Ba3PbTa2O9 (P-3m1) by DFT (r2SCAN) -> shear modulus μ 49 GPa, E-modulus 128 GPa
orthorhombic AgHg2GaS4 (Pmn21, orthorhombic), (230)-oriented surface by r2SCAN+rVV10 (remark: perhaps lowered by a distortion) -> surface energy σ 0.40 J m-2
tetragonal Ta2Nb5 (I4/mmm, tetragonal) by r2SCAN+rVV10, with faces that a learned potential relaxed and DFT didn't -> nanoparticle formation energy ΔEf at a size of 5 nm, using slab models relaxed only with a machine-learned interatomic potential 0.370 eV atom⁻¹
monoclinic CuHg2InSe4 (Cm, monoclinic) by HSE06+D3 -> magnetic moment per atom 0.00 μB per atom
tetragonal Nb3Cu2 (I4/mmm, tetragonal) by DFT (r2SCAN) -> enthalpy of formation 0.04 eV atom⁻¹
monoclinic Ca3WO6 (P21/c, monoclinic) by DFT (r2SCAN) -> enthalpy of formation -3.07 eV atom⁻¹; vs measured: formation enthalpy = -2930 kJ/mol, or -3.04 eV/atom (298 K, thermochemical tables)
2H-VSe2 (P63/mmc) by r2SCAN+rVV10 -> E_exf per unit area 21.6 meV/Å^2, exfoliation energy excluding the vdW contribution 4.5 meV/Å^2
monoclinic Sc2GeO5 (C2/c, monoclinic) by the study of doping limits (r2SCAN, against HSE06's band edges) -> EF − EV at the p-type doping limit 1.86 eV, CBM energy minus n-type Fermi-level pinning energy 1.85 eV
monoclinic LaIn7Se20 (Cm, monoclinic), (010)-oriented surface by r2SCAN+rVV10 -> surface energy σ 0.53 J m-2
triclinic La8Si8CO28 (P1, triclinic), no spin by DFT (r2SCAN) -> V/N 13.2 Å³/atom
tetragonal HfVSi (P4/nmm, tetragonal), (110)-oriented surface by DFT (r2SCAN) -> E_vac − EF 3.96 eV
monoclinic BaPbO2 (C2/c, monoclinic) by DFT (r2SCAN) -> D_calc 7.81 g cm⁻³, energy relative to the most stable decomposition products 59 meV per atom, cohesive energy Ec 4.67 eV atom⁻¹
ZrCuSiAs-type LaZnAsO by r2SCAN+rVV10 -> computed electronic band gap 0.84 eV; vs measured: band gap = 1.5 eV (tetragonal ZrCuSiAs-type, quoted from earlier work)
CuAl5S8 (F-43m) by DD-r2SCANH with spin-orbit coupling -> DD-r2SCANH minimum direct gap minus fundamental gap 0.02 eV
trigonal Ba6PtTi5O18 (P3m1, trigonal) by hybrid DFT (HSE06) -> computed minimum vertical gap between the valence and conduction bands 3.70 eV, bandgap calculated with spin–orbit coupling (SOC) 3.37 eV
orthorhombic La3AsS6 (Cmc21, orthorhombic) by DFT (r2SCAN) -> D_calc 4.12 g cm⁻³, energy relative to the most stable decomposition products 54 meV per atom, cohesive energy Ec 5.13 eV atom⁻¹
Pt7Sn(SO4)8 (P-1) by hybrid DFT (HSE06) -> enthalpy of formation -1.00 eV atom⁻¹
tetragonal Bi2O2Se (I4/mmm, tetragonal) by G0W0 from r2SCAN -> computed Eg^G₀W₀ 1.25 eV
SrMgAs2O7 (P21/c) by hybrid DFT (HSE06) -> V/N 14.1 Å³/atom
trigonal Hf2(CN2)N2 (P-3m1, trigonal) by DFT (r2SCAN) -> enthalpy of formation -1.31 eV atom⁻¹
orthorhombic CaGa2Te4 (Cccm, orthorhombic) by DFT (r2SCAN) -> enthalpy of formation -0.81 eV atom⁻¹
orthorhombic ScMnPt2 (Pmmm, orthorhombic), (111)-oriented surface by DFT (r2SCAN) -> surface energy σ 1.59 J m-2
Ta3AlC2 MAX phase, C_i center by DFT (r2SCAN) -> E_bind (single C interstitial) -1.28 eV, effective volume of one added carbon atom 6.0 Å^3, change in the cell's net magnetic moment due to a single carbon interstitial 0.00 μB
tetragonal RhAu4 (I4/m, tetragonal), (110)-oriented surface by r2SCAN+rVV10 -> E_vac − EF 5.23 eV
triclinic BaSc2(SeO3)4 (P-1, triclinic) by hybrid DFT (HSE06) -> computed minimum vertical gap between the valence and conduction bands 5.65 eV, bandgap calculated with spin–orbit coupling (SOC) 5.63 eV
monoclinic Sc4SiTe3 (P2/c, monoclinic), (10-1)-oriented surface by DFT (r2SCAN) (remark: on (10−1), next to Sc and Si) -> r2SCAN activation energy for dissociation of adsorbed H2 0.57 eV, activation barrier Ea for dissociative adsorption of H2(g) calculated with the r2SCAN functional 0.359 eV, DFT-r2SCAN energy of side-by-side H2 dissociation products 0.29 eV, ETS for H2 dissociation in r2SCAN 0.36 eV
orthorhombic Sc2Ir3Si4 (Cmce, orthorhombic) by DFT (PBEsol) -> D_calc 9.59 g cm⁻³, energy relative to the most stable decomposition products 22 meV per atom, density of states at the Fermi level 0.43 per eV per atom
monoclinic GaNbV2O8 (Cm, monoclinic) by hybrid DFT (HSE06) (remark: the magnetic order is undecided) -> magnetic moment per atom 0.17 μB per atom
monoclinic NaSrSnNbO6 (P21, monoclinic) by r2SCAN+rVV10 -> computed electronic band gap 3.99 eV
orthorhombic MgZn2S3 (Cmc21, orthorhombic) by a search for surface states (r2SCAN) (remark: may differ on a face or cut of like energy) -> computed energy depth to which empty surface states extend into the bandgap 0.00 eV, computed intrusion of filled surface bands into the bulk gap 0.00 eV, computed energy range of the band gap covered by surface states 0.00 eV
tetragonal LiFeO2 (P41212, tetragonal) by r2SCAN+U -> V/N 11.5 Å³/atom
hexagonal Ba3(BO3)As (P63/mmc, hexagonal), ion: Cu, by: interstitial, directions: 1 by a search for hops corrected in HSE06 (with a learned potential, which alone relaxed some or all structures) -> HSE06-calculated migration energy Em of Cu_i along the easiest route 0.08 eV